Calculated properties

AM05 run on monoclinic ordered Mg₀.₂₅Hg₀.₇₅Se₀.₂₅Te₀.₇₅ [Cm] finished: formation energy = -0.33 eV atom⁻¹
r²SCANh run on Sr3Lu2O5Te [P4/mmm], on the lattice of Sr3Sc2O5Te finished: calculated smallest direct gap = 3.341 eV, optical transition energy (median) = 7.868 eV
r2SCAN run on GeSi2 [P-3m1], +1.5% biaxial strain in the (0001) plane finished: calculated band-gap energy = 0.68 eV
HSE06 run on trigonal intermetallic HfMn₂Pt₉ [P3̄m1] finished: total magnetic moment per atom = 0.93 μB per atom
BEEF-vdW run on K2NiF4-type Ca₂O₄Si [I4/mmm], under biaxial strain of +1% in the (100) plane finished: total energy per atom referenced to zero strain = 1.682 meV per atom, direction-averaged in-plane stress σ_ip (positive for tension) = 2.728 GPa
HSE12+SOC run on PdSi2 [Fm-3m], on the lattice of NiSi2 finished: calculated band-gap energy = 0.00 eV
LDA run on rhombohedral In₅NP₄ [R3m], ε_[0001] = -1.5%, uniaxial finished: calculated band-gap energy = 0.00 eV
LDA run on monoclinic zinc nitride ZnN₆ [P2₁/c], (100)-plane biaxial strain: +1.5%, cell clamped out of plane finished: calculated smallest direct gap = 3.788 eV
GW (G0W0 from r²SCAN) run on cubic FGeNSnSr₆ [F4̄3m], at the lattice parameters of Sr₆SnPbNF finished: calculated smallest direct gap = 0.497 eV
optPBE-vdW run on orthorhombic titanium vanadium oxide TiV₂O₄ [Imma] (remark: doubtful: it includes the strain energy of another functional's geometry) finished: formation energy = -2.56 eV atom⁻¹
SevenNet-l3i5 (machine-learned potential) run on HgSn2ZnSe4 [C2/m] (remark: doubtful: it relaxed to a cell whose proportions differ from the given one's by over 8%; without LO-TO splitting) finished: highest optical phonon frequency at Γ = 250 cm-1
PBEsol run on tetragonal AsFLaRh [P4/nmm] finished: second-order elastic constant C33 = 158.1 GPa, second-order elastic constant C44 = 72.77 GPa, polycrystalline Poisson's ratio ν (Hill average) = 0.273, aggregate compressional wave velocity V_P = 5.110 km s⁻¹, S-wave velocity of the polycrystalline material = 2.855 km s⁻¹, Debye temperature from elastic constants = 366.1 K
HSE06 run on delafossite PdCoO2 [R-3m], +1.5% uniaxial strain along [1-100] finished: DOS within ~0.2 eV of E_F = 0.077 states/eV per atom, total energy per atom referenced to zero strain = 2.224 meV per atom, uniaxial stress (+ tensile, − compressive) = 4.713 GPa
PET-OMAD-S (machine-learned potential) run on monoclinic ordered Mg₀.₇₅Zn₀.₂₅Se₀.₂₅Te₀.₇₅ [Cm], under biaxial strain of -1.5% in the (100) plane (remark: without LO-TO splitting) finished: highest optical phonon frequency at Γ = 292 cm-1
PET-OMat-S (machine-learned potential) run on trigonal indium gallium aluminum phosphide InGa₂Al₃P₆ [P3m1] finished: formation energy = -0.47 eV atom⁻¹
r2SCAN run on orthorhombic intermetallic Sr₂MgBi₂ [Cmc2₁] finished: formation energy = -0.97 eV atom⁻¹
MACE-MPA-0+D3(BJ) (machine-learned potential) run on rhombohedral zinc gallium oxide Zn₂Ga₂O₅ [R3m], at the lattice parameters of Cd₂Ga₂O₅ finished: minimum optical phonon frequency ω_min at the Γ point (imaginary modes negative) = 47.92 cm-1
HSE06 run on trigonal calcium lanthanum copper arsenide CaLaCu₂As₂ [P3̄m1] finished: atomic volume = 20.9 A^3/atom
PBEsol run on orthorhombic intermetallic TaPd₂ [Immm], under biaxial strain of +3.6% in the (001) plane finished: mean carrier speed at the Fermi energy = 4.871 10⁵ m/s, total energy per atom referenced to zero strain = 46.31 meV per atom, direction-averaged in-plane stress σ_ip (positive for tension) = 12.86 GPa
HSE06 run on Mg2RuIn3 [R-3m] finished: K_0 = 79 GPa
r2SCAN run on tetragonal sodium lanthanum hafnium oxide NaLaHfO₄ [P4/nmm] finished: lattice parameter along the a axis = 3.900 Å, length of lattice vector c = 13.67 Å, mass per unit volume = 6.459 g/cm3, mean nearest-neighbour distance = 2.107 Å
HSE06 run on Ti3C2Si [P63/mmc] finished: atomic volume = 11.8 A^3/atom; vs measured: volume = 11.89 Å³/atom (diffraction)
TASK run on Cs2KIrO6 [Fm-3m] finished: CBM effective mass = 1.75 m_e
PBEsol run on orthorhombic titanium zinc cobalt nitride Ti₄ZnCoN₂ [Amm2], under biaxial strain of +2.4% in the (010) plane (remark: without LO-TO splitting) finished: highest optical phonon frequency at Γ = 632 cm-1